DFT results

Task: estimate the PBEsol+DMFT result for Co3 Si1 [P63/mmc] (uniaxially strained by +1% along [0001]).
Answer: largest local d moment surviving at long times in the paramagnet 0.284 μB, maximum short-time (τ = 0) d-shell moment 1.437 μB and quasiparticle mass enhancement factor m*/mb 1.556

Task: estimate the PET-MAD-S 1.6+D3(BJ) (machine-learned potential) result for Ba1 Li1 Lu1 S2 Te1 [Cmcm].
Answer: minimum optical phonon frequency ω_min at the Γ point (imaginary modes negative) 19.65 cm⁻¹

Task: estimate the RPA@r²SCAN result for Au1 Bi1 Sr1 [P4/nmm].
Answer: ΔHf -0.7 eV atom⁻¹

Task: estimate the PBEsol+DMFT result for Fe1 Pt4 Zn1 [P4/mmm] (biaxially strained by -4.5% in the (001) plane).
Answer: largest local d moment surviving at long times in the paramagnet 2.564 μB and maximum short-time (τ = 0) d-shell moment 2.814 μB

Q: What does DFT-r2SCAN give for fcc argon [Fm-3m] (at p = 3 GPa) (remark: doubtful)?
A: The hole effective mass mh* harmonically averaged over directions is 1.861 m_0.

Q: What does DFT (LDA) give for N1 Sn1 Ti3 [Cmcm]?
A: The mean density of states in a window of roughly ±0.2 eV centred on EF is 0.621 states/eV per atom.

Task: estimate the DFT (LDA) result for CuAu-ordered In0.5Ga0.5Sb [P-4m2].
Answer: calculated band gap 0.0 eV
Experimentally, In0.5Ga0.5Sb (alloy, F-43m) has a band gap of 0.34 eV.

Task: estimate the PBEsol+DMFT result for Ca2Rh3Pt [R-3m] (at 2.5 GPa).
Answer: largest local d moment surviving at long times in the paramagnet 0.111 μB, maximum short-time (τ = 0) d-shell moment 1.164 μB and quasiparticle mass enhancement factor m*/mb 1.206

Task: estimate the PET-OMAD-S (machine-learned potential) result for Ag2 S1 Se2 Si1 [Cmc21].
Answer: bulk modulus 54 GPa

Q: What does DFT-HSE06 give for Mg2 O7 Zn5 [Imm2] (Imm2 chemical order, 29% hetero-pairs)?
A: The V/N is 12 A^3/atom.

Q: What does BLYP give for Ag3 Ba2 Ga3 Sr1 Y3 [Imm2]?
A: The mean density of states in a window of roughly ±0.4 eV centred on EF is 0.717 states/eV per atom.

Q: What does DFT-HSE06 give for Al2 Ga2 N1 Sb3 [Cm]?
A: The V/N is 23 A^3/atom.

Task: estimate the DFT-r2SCAN result for Bi1 Cd3 Cl3 [Pm] (remark: doubtful: the cells may differ in a second way, such as a distortion that only some of them made, so their differences needn't come from the stated change).
Answer: electron effective mass m* 0.26 m_0

Task: estimate the MEAM (force field) result for Ni8 W1 [I4/mmm] (+2.4% uniaxial deformation along [100], cell otherwise fixed).
Answer: strain-induced change in total energy 7.244 meV per atom and uniaxial stress (+ tensile, − compressive) 8.157 GPa

Task: estimate the DFT-HSE06 result for Co7 Ni2 Y3 [R-3m].
Answer: mean density of states in a window of roughly ±0.4 eV centred on EF 0.309 states/eV per atom, degree of spin polarisation around EF 12.01 % and maximum site-projected spin moment 2.020 μB

Task: estimate the r²SCAN+D3(BJ) result for C7H7NO2S4 [P21/c] (at p = 1 GPa).
Answer: V/N 11 A^3/atom
In experiments on C7H7NO2S4 (P21/c) at ambient pressure, the volume is 11.97 Å³/atom (100 K, diffraction).

Q: What does DFT-PBEsol give for Al1 Ga2 In3 P6 [Pm] (sheared by +4.5% between the [010] and [100] axes)?
A: The hole effective mass mh* harmonically averaged over directions is 0.210 m_0, the strain-induced change in total energy is 7.446 meV per atom and the stress in shear is 2.340 GPa.

Task: estimate the DFT-PBEsol result for Mo (molybdenum) [Im-3m] (uniaxially strained by -1.2% along [001]).
Answer: V/N 15 A^3/atom
Experiment gives unstrained Mo (Im-3m) a volume of 15.57 Å³/atom (diffraction).

Q: What does DFT-PBEsol give for Ba2GaNbO6 [P4/mmm] (-0.8% uniaxial strain along [100])?
A: The strain-induced change in total energy is 0.661 meV per atom and the uniaxial stress (+ tensile, − compressive) is -2.118 GPa.

Q: What does MACE-MPA-0 (machine-learned potential) give for Co4 Pd1 Pt1 [Cm]?
A: The minimum optical phonon frequency ω_min at the Γ point (imaginary modes negative) is 96.95 cm⁻¹.

Task: estimate the r²SCAN+D3(BJ) result for TiTe3 [P21/m] (+3% uniaxial strain along [100]).
Answer: V/N 28 A^3/atom

Task: estimate the MS1 result for F6 Fe1 Rb1 [R-3].
Answer: hole effective mass mh* harmonically averaged over directions 4.714 m_0 and maximum site-projected spin moment 2.360 μB

Task: estimate the MACE-MPA-0 (machine-learned potential) result for Ca3 O14 Sc3 Si2 Ta1 [P321].
Answer: minimum optical phonon frequency ω_min at the Γ point (imaginary modes negative) -91.53 cm⁻¹

Task: estimate the HSEsol result for B4 Ru1 U1 [Cmmm] (uniaxially strained by +2% along [001]).
Answer: calculated band gap 0.0 eV

Q: What does MN12-SX give for Ba2 Mg1 Mo1 O6 [Fm-3m]?
A: The calculated band gap is 3.6 eV.
Experimentally, it has a band gap of 2.7 eV (powder, diffuse reflectance).

Task: estimate the MACE-MPA-0 (machine-learned potential) result for S2 Ti1 V1 [P-3m1].
Answer: total energy with respect to the P-31m-ordered phase 10.73 meV per atom

Q: What does DFT (LDA) give for Co4 Cu5 Ni1 [P2/m]?
A: The mean density of states in a window of roughly ±0.2 eV centred on EF is 1.211 states/eV per atom, the degree of spin polarisation around EF is -66.55 % and the maximum site-projected spin moment is 1.633 μB.

Q: What does DFT-PBEsol give for As1 Fe1 Ta1 [P-62m]?
A: The bulk modulus is 242 GPa.

Q: What does RPA@r²SCAN give for WNi2Si3 [R3m]?
A: The ΔHf is -0.1 eV atom⁻¹.

Task: estimate the DFT-r2SCAN result for orthorhombic perovskite strontium molybdate(IV) [Imma] (remark: doubtful: the cell may not be fully relaxed).
Answer: d_min(Sr–first shell) 2.753 angstrom and largest Sr–ligand distance in the first coordination shell 2.864 angstrom

Task: estimate the DFT-PBEsol result for VO2 (vanadium dioxide) [P21/c].
Answer: mean density of states in a window of roughly ±0.4 eV centred on EF 0.428 states/eV per atom, degree of spin polarisation around EF 84.11 % and maximum site-projected spin moment 1.030 μB

Task: estimate the MACE-MPA-0 (machine-learned potential) result for Mg5 Pd4 Pt1 [P4/mmm] (remark: doubtful: it relaxed to a cell whose proportions differ from the given one's by over 8%; without LO-TO splitting).
Answer: highest phonon wavenumber at q = 0 (without LO–TO splitting) 290 cm⁻¹